Simulation summary

Q: What does band alignment (HSE06, as a correction to r2SCAN+rVV10) give for cubic Hg₃BeTe₄(110) in P-43m (against: water)?
A: The HSE06 driving force for photocatalytic H₂ evolution at pH 7 is -0.22 eV, the E(O₂/H₂O) − E_V (HSE06, pH 7) is 0.08 eV and the lower of the HSE06 driving forces for hydrogen and oxygen evolution at pH 7 is -0.22 eV.

Q: What does r2SCAN+rVV10 give for orthorhombic BaPbSi₂O₆ in Cmcm?
A: The magnetization M is 0.00 Bohr magnetons per atom.

Q: What does r²SCAN give for triclinic BaSm₅Al₃Si₉ON₂₀ in P1?
A: The E_f is -1.60 eV/atom.

Q: What does r²SCAN give for rhombohedral Sm₂Rh₃Zn(20-25) in R-3m?
A: The surface energy σ is 1.54 J m⁻².

Task: estimate the the RPA on parting layers (on PBEsol's orbitals, with r2SCAN+rVV10's spacing and relaxation) result for rhombohedral Bi₂GeS₄ in R-3m.
Answer: exfoliation energy per unit area at the RPA level 18.4 meV Å⁻²

Q: What does r²SCAN give for the (112) surface of Cu7Au5 in P4/mmm?
A: The surface energy σ is 1.26 J m⁻².

Task: estimate the r²SCAN result for rhombohedral La₂Ni₃Rh in R-3m.
Answer: E_f -0.41 eV/atom

Q: What does r²SCAN give for orthorhombic Y₅Si₄(121) in Pnma?
A: The WF is 2.62 eV.

Task: estimate the HSE result for tetragonal magnesium zirconate in I4/mcm.
Answer: calculated lowest direct bandgap 3.59 eV, calculated band gap in the presence of spin-orbit coupling 3.57 eV, D_calc 4.39 g cm⁻³ and decomposition energy ΔE_d (compound minus competing phases) 426 meV/atom

Q: What does GGA-PBEsol give for rock-salt lanthanum antimonide(100) in Fm-3m?
A: The WF is 3.91 eV.

Q: What does r2SCAN+U give for scheelite-type barium molybdate in I4₁/a?
A: The E_f is -2.67 eV/atom.
Experiment gives BaMoO4 (I41/a) a formation enthalpy of -1547 kJ/mol, or -2.673 eV/atom (powder, 298.15 K, solution calorimetry).

Task: estimate the r2SCAN+U result for orthorhombic cobalt dititanate in Cmc2₁.
Answer: B_0 183 GPa

Task: estimate the r²SCAN result for neutral Vac_N in orthorhombic CeVN₂ in Pmmn (N-rich).
Answer: formation energy 2.49 eV

Task: estimate the HSE result for Ag2ZnSiTe4 in I-4.
Answer: B (HSE06) 44 GPa, elastic shear modulus μ at the HSE06 level 18 GPa and E (HSE06) 47 GPa

Q: What does r²SCAN give for tetragonal YFe₂Si₂(001) in I4/mmm?
A: The surface energy σ is 1.99 J m⁻².

Q: What does r²SCAN give for triclinic Fe₂Co₁₃(-113) in P-1?
A: The surface energy σ is 2.43 J m⁻².

Q: What does r²SCAN give for monoclinic Mg₂PN₃ in Cc?
A: The shear modulus of elasticity is 85 GPa and the Young modulus is 216 GPa.

Task: estimate the r²SCAN result for interstitial Cl in Sc8C3N in R-3m.
Answer: E_b of one added Cl atom 3.46 eV, ΔV on adding one Cl atom 10.9 Å3 and change in total magnetic moment of the cell on adding one Cl atom 0.00 μ_B

Q: What does r²SCAN give for the (11-1) surface of Ca5Si2N6 in C2/c?
A: The ionisation energy is 2.66 eV.

Task: estimate the r2SCAN+rVV10 result for triclinic Au(TeO₃)Br in P-1.
Answer: D_calc 6.61 g cm⁻³, decomposition energy ΔE_d (compound minus competing phases) 89 meV/atom and E_coh 3.35 eV/atom

Task: estimate the r2SCAN+rVV10 result for tetragonal GaGe₂Bi(112) in I-42d.
Answer: surface energy σ 0.68 J m⁻²

Q: What does r²SCAN give for tetragonal Rh₃Ge in I4/mcm?
A: The D_calc is 11.39 g cm⁻³, the decomposition energy ΔE_d (compound minus competing phases) is 41 meV/atom, the E_coh is 5.36 eV/atom and the DOS at the Fermi level is 0.82 per eV per atom.

Task: estimate the r²SCAN result for orthorhombic La₃Mg₄Si₄ in Immm.
Answer: B_0 64 GPa

Q: What does r²SCAN give for Pt17Zn4Sb2Cl in P4mm (no spin)?
A: The D_calc is 17.15 g cm⁻³, the E_coh is 4.77 eV/atom and the DOS at the Fermi level is 0.456 per eV per atom.

Q: What does r2SCAN+rVV10 give for alpha-Ga₄GeO₈?
A: The magnetization M is 0.00 Bohr magnetons per atom.

Task: estimate the a hydrogen-like model (on r2SCAN+rVV10's band mass) result for Bi_Mg in NiAs-type magnesium telluride in P6₃/mmc (remark: a hydrogen-like estimate).
Answer: donor ionization energy 0.01 eV and deepest defect energy level (above the VBM or below the CBM, whichever is closer) 0.01 eV

Task: estimate the r2SCAN+rVV10 result for the (11-20) surface of Y3Pd2 in R-3.
Answer: WF 3.02 eV

Task: estimate the r²SCAN result for orthorhombic Ni₅RhIn₃Ge₃ in Pmm2.
Answer: E_f -0.19 eV/atom

Task: estimate the r²SCAN result for triclinic Gd₃YMo₆O₂₄ in P1 (remark: the magnetic order is undecided).
Answer: magnetization M 0.62 Bohr magnetons per atom

Task: estimate the r²SCAN result for tetragonal Sr₁₅Ge₁₆IrO₄₈ in I-42m (remark: the magnetic order is undecided).
Answer: magnetization M 0.04 Bohr magnetons per atom

Task: estimate the r2SCAN+U result for trigonal BaNiTeO₆ in P312.
Answer: E_f -1.64 eV/atom

Task: estimate the r²SCAN result for hexagonal DyHg₃(10-10) in P6₃/mmc.
Answer: WF 4.08 eV